Calculated properties

According to SevenNet-l3i5 (machine-learned potential), orthorhombic TiW₂C₂ (titanium tungsten carbide) [Immm, orthorhombic] has a cell volume per atom of 11.7 Å3/atom.
According to mBEEF, orthorhombic Ba₂GaSi₃ (barium gallium silicide) [Pmm2, orthorhombic] has an E_form of -0.40 eV per atom.
According to r2SCAN meta-GGA, tetragonal Ti₂ZnSn intermetallic [P4/mmm, tetragonal] (at the lattice parameters of Ti₂ZnAl) has a calculated energy gap of 0.00 eV.
According to DFT (PBEsol), BaSr2O3 [Immm] has a calculated energy gap of 2.34 eV.
At the HSE06 hybrid DFT level, CGe3Si [Imm2] shows a cell volume per atom of 17.5 Å3/atom.
According to HSE06 hybrid DFT, monoclinic Y₄S₄TeSe [C2/m, monoclinic] has a lowest zone-center optical phonon frequency (negative if imaginary) of 16.01 cm^-1.
According to r2SCAN meta-GGA, tetragonal In₄Ga₃AlAs₈ (indium gallium aluminum arsenide) [P4̄m2, tetragonal] has a calculated energy gap of 0.50 eV.
At the PBEsol+SOC level, orthorhombic Sr₂MnO₃ (strontium manganese oxide) [Immm, orthorhombic] shows a magnetic moment of 0.57 μB/atom.
According to vdW-DF3-opt2, orthorhombic CsAuCdTe₂ (cesium gold cadmium telluride) [Cmme, orthorhombic] has a cell volume per atom of 36.0 Å3/atom.
At the HISS level, rhombohedral NaRhTe₂ (sodium rhodium telluride) [R3̄m, rhombohedral] shows a calculated Eg (direct) of 1.695 eV, a hole effective mass (harmonic mean over directions) of 0.435 m_0, an arithmetic mean of the Voigt and Reuss shear moduli of 24.95 GPa, a Young's modulus E in the Hill approximation of 63.79 GPa, a C11 of 117.5 GPa and a C12 of 36.70 GPa.
At the r²SCAN+D3(BJ) level, hexagonal AsTeBr [P6₃mc, hexagonal] (at the lattice parameters of AsSeBr) shows a calculated energy gap of 0.72 eV.
According to DFT-LDA, half-Heusler ZrIrAs [F4̄3m, cubic] has an E_form of -0.94 eV per atom.
According to DFT (PBEsol), trigonal SnGePb₄ [P3m1, trigonal] has an E_form of 0.27 eV per atom.
At the SOGGA level, rhombohedral AuSn₂ intermetallic [R3̄m, rhombohedral] (applied [112̄0]–[0001] shear of +1.5%) shows a lowest zone-center optical phonon frequency (negative if imaginary) of 102.8 cm^-1.
According to DFT (PBEsol), HfSnO4 [C2/c] has a lowest zone-center optical phonon frequency (negative if imaginary) of 112.3 cm^-1, an average electronic part of the relative permittivity of 5.034 and a long-wavelength index of refraction (isotropic average) of 2.244.
According to PET-MAD-S 1.6 (machine-learned potential), rhombohedral BaPbTe₂ (barium lead telluride) [R3̄m, rhombohedral] (remark: without LO-TO splitting) has a highest Γ-point phonon frequency of 104 cm^-1.
According to r2SCAN meta-GGA, ZnAlAsS [R3m] has an average κL at 300 K of 16.38 W/(m·K), a κ_lat ⊥ c at 300 K of 16.39 W/(m·K), a lattice thermal conductivity parallel to c (300 K) of 16.36 W/(m·K) and a direction-averaged lattice contribution to the thermal conductivity at 300 K with every element isotopically pure of 16.93 W/(m·K).
According to AM05, cubic PdCuZn₂ intermetallic [Fm3̄m, cubic] (at the lattice parameters of PdCuAl₂) has an average DOS within approximately ±0.2 eV of the Fermi level of 0.310 states/eV per atom and an average Fermi velocity of 11.14 10⁵ m/s.
According to M08-SO, trigonal Ga₂B₄As₃Sb₃ [P3m1, trigonal] has a calculated Eg (direct) of 3.149 eV.
At the evGW0@r²SCAN level, h-BN [P63/mmc] shows a calculated Eg (direct) of 6.640 eV. Measurements on BN (hexagonal (h-BN), P63/mmc) find a smallest direct gap of 6.4 eV (film, 300 K, photocurrent spectroscopy).
According to DFT (PBEsol), RbAg2H2F [I4/mmm] has an E_form of -0.41 eV per atom.
At the r2SCAN meta-GGA level, trigonal Mo₂TaW₂N₅ (molybdenum tantalum tungsten nitride) [P3m1, trigonal] shows a cell volume per atom of 10.3 Å3/atom.
According to DFT (PBEsol), CdBr2 [Fm-3m] (remark: doubtful: the cell is unstable against strain in DFT) has a C11 of 109.6 GPa, a C12 of 15.43 GPa and a C44 of -16.91 GPa.
At the HSE06 hybrid DFT level, cubic SrSiO₃ [Pm3̄m, cubic] shows a calculated energy gap of 4.85 eV.
At the SevenNet-0+D3(BJ) (machine-learned potential) level, Hf2ZrS4Se2 [Cm] shows an E_form of -1.56 eV per atom.
At the PET-OMat-S (machine-learned potential) level, orthorhombic Cu₂SiSe₃ [Imm2, orthorhombic] (at 0.5 gigapascals) shows a lowest zone-center optical phonon frequency (negative if imaginary) of 55.13 cm^-1.
According to r2SCAN meta-GGA, monoclinic Li₂CdSiSe₂STe [Cm, monoclinic] (biaxial ε∥ = +0.8%, (001) plane) has a static relative permittivity of 8.5.
At the DFT (PBEsol) level, trigonal Ru₂SiGe₃ [P3m1, trigonal] shows a lowest zone-center optical phonon frequency (negative if imaginary) of 32.68 cm^-1.
At the PET-OMAD-S+D3(BJ) (machine-learned potential) level, ZnGePAs [Cc] shows a Debye characteristic temperature from elastic data of 354.5 K.
According to r2SCAN meta-GGA, tetragonal Ga₂AlPAs₂ [I4̄m2, tetragonal] (at 1 gigapascals) has a calculated Eg (direct) of 1.820 eV.
According to HSE06 hybrid DFT, orthorhombic TiCuAl intermetallic [Immm, orthorhombic] has an average DOS within approximately ±0.2 eV of the Fermi level of 0.629 states/eV per atom.
At the vdW-DF-cx level, MnHfO3 [R-3] shows a magnetic moment of 0.00 μB/atom.